{"compound": "Sc3C2I", "space_group": "P-3m1", "method": "DFT-PBEsol", "remark": "without LO-TO splitting", "maximum zone-center phonon frequency (no LO-TO splitting) [cm-1]": 577}
{"compound": "Mo3IrCuAl3", "space_group": "P3m1", "method": "PET-MAD-S 1.6 (machine-learned potential)", "remark": "without LO-TO splitting", "maximum zone-center phonon frequency (no LO-TO splitting) [cm-1]": 366}
{"compound": "Hg2Zn2S3Se", "space_group": "P3m1", "method": "DFT (LDA)", "remark": "without LO-TO splitting", "maximum zone-center phonon frequency (no LO-TO splitting) [cm-1]": 325}
{"compound": "NiO", "space_group": "P42/mmc", "system": "+1% uniaxial strain along [100]", "method": "rigid-ion Morse (force field)", "remark": "without LO-TO splitting", "maximum zone-center phonon frequency (no LO-TO splitting) [cm-1]": 778, "experiment": "unstrained NiO (R-3m): highest zone-centre phonon = 398.6 cm⁻¹ (295 K, infrared reflectivity)"}